Calculated properties

LuScNb2O8 (space group I-4m2) by LDA -> electron effective mass m* 0.99 m_e
Sn4Te4SeS (space group P2/m) by rVV10 -> bulk modulus B0 38 GPa
NbCoSi (space group F-43m), +3% uniaxial strain along [111] by PBEsol -> calculated direct band gap 0.992 eV
In4P3Sb (space group I-42m) by PBEsol -> calculated bandgap 0.17 eV
PbCd3S2Te2 (space group P3m1) by HSE06 -> ΔHf -0.51 eV/atom
ZnGa2SeSTe2 (space group P1), -1% biaxial strain in the (100) plane by PBEsol (remark: without LO-TO splitting) -> highest phonon wavenumber at q = 0 (without LO–TO splitting) 320 cm^-1
ordered Al0.5In0.5Pt (space group Pmm2) by WC -> calculated bandgap 0.00 eV
Mg6PtGa2 (space group P-62m) by MS-B86bl -> N(E) within ~0.2 eV of EF 0.326 states/eV per atom
Al3PBiSb (space group P3m1) by HSE06 -> lowest zone-centre optic mode frequency (negative when imaginary) 30.30 cm^-1
Au2AgSn3In2 (space group P-4m2) by r2SCAN -> ΔHf 0.08 eV/atom
wurtzite beryllium telluride by PBEsol -> c44 33.33 GPa, Γ-point frequency of the computational cell's topmost phonon branch 509.6 cm^-1, Poisson's ratio (Hill) 0.225, vL (polycrystal) 4.715 km/s, shear sound speed (polycrystalline) 2.808 km/s, Debye characteristic temperature from elastic data 329.9 K
Ge7C (space group Pmm2) by SCAN (remark: doubtful: it includes the strain energy of another functional's geometry) -> ΔHf 0.27 eV/atom
Mg3ZnTe4 (space group I-42m) by PBEsol (remark: without LO-TO splitting) -> highest phonon wavenumber at q = 0 (without LO–TO splitting) 271 cm^-1
Pb2TeSe4S2 (space group C2) by rVV10 -> lowest zone-centre optic mode frequency (negative when imaginary) 38.11 cm^-1
LaPtGe3 (space group I4mm) by PBEsol -> volume per atom 19.9 A^3/atom
Li2CdThTe4 (space group P2/m) by PBEsol -> calculated bandgap 0.62 eV
Ca2SnF8 (space group C2/m), +1.5% shear strain between [010] and [001] by SCAN+rVV10 -> energy relative to the unstrained structure 0.139 meV/atom, shear stress τ 0.217 GPa
trirubidium phosphide (space group P63/mmc) by BLYP -> bulk modulus B0 12 GPa
ordered HfS1.5Se0.5 (space group Pm) by r²SCAN+rVV10 -> volume per atom 23.1 A^3/atom
CaGaH5 (space group F-43m) by PBEsol+D3 -> volume per atom 9.1 A^3/atom
Y3Ru2Ga (space group P4/mmm) by PBEsol -> ΔHf -0.41 eV/atom
ordered Hf1.5Zr0.5Sb (space group C2/m) by PBEsol -> volume per atom 21.5 A^3/atom
tellurium(IV) oxide (space group Ima2) by ωB97X -> calculated bandgap 8.29 eV; vs expt.: TeO2 (P43212): band gap = 3.69 eV (powder, 295 K, diffuse reflectance)
VW3CN3 (space group P-6m2) by PET-OMAD-S (machine-learned potential) (remark: without LO-TO splitting) -> highest phonon wavenumber at q = 0 (without LO–TO splitting) 685 cm^-1